tetragonal As1 Bi2 O8 V1 in I-4, no. 82 ((110)-plane biaxial strain: +0.8%) was studied in DFT-PBE (remark: doubtful), where its mean electron effective mass equals 2.35 m_e. tetragonal LaCuOTe (lanthanum copper oxytelluride) in P4/nmm, no. 129 was studied in DFT-PBEsol, where its mean electron effective mass equals 0.43 m_e. Sr₂MgGe₂O₇ melilite (uniaxial ε_[001] = +1%, ε⊥ = 0) was studied in rSCAN, where its mean electron effective mass equals 0.42 m_e. 14H-SiC in P3m1 (+1.5% biaxial strain in the (10-10) plane) was studied in DFT-PBEsol, where its mean electron effective mass equals 0.46 m_e. Experiment gives unstrained SiC (phase not stated) an electron mass of 0.6 m_e (mean value). monoclinic YNbO₄ (yttrium orthoniobate) in P2₁/c, no. 14 (uniaxial ε_[001] = +2.4%, ε⊥ = 0) was studied in revPBE (remark: doubtful: the differences between the cells may be largely numerical noise or rounding), where its mean electron effective mass equals 0.70 m_e. monoclinic Cd2 Hg1 Mg2 Te6 Zn1 in C2, no. 5 ((100)-plane biaxial strain: -1%) was studied in DFT (LDA), where its mean electron effective mass equals 0.08 m_e. rhombohedral ordered AlSe₀.₅S₀.₅ in R3m, no. 160 was studied in PBE+D3(BJ), where its mean electron effective mass equals 0.47 m_e. Within DFT (r2SCAN), orthorhombic Cu1 K1 S3 Th1 in Cmcm, no. 63 is found to have a mean electron effective mass of 1.04 m_e. orthorhombic Al1 Ga4 In2 P7 in Imm2, no. 44 was studied in PBE+D3(BJ), where its mean electron effective mass equals 0.24 m_e. Within DFT (LDA), ZnTe (zinc telluride) is found to have a mean electron effective mass of 0.08 m_e. When it is measured, the electron mass is 0.13 m_e. monoclinic ordered GeS₀.₅Te₀.₅ in Cm, no. 8 ((001)-plane biaxial strain: +2%) was studied in GLLB-SC, where its mean electron effective mass equals 0.25 m_e. Within MS2, trigonal Al5 As6 In1 in P3m1, no. 156 is found to have a mean electron effective mass of 0.33 m_e.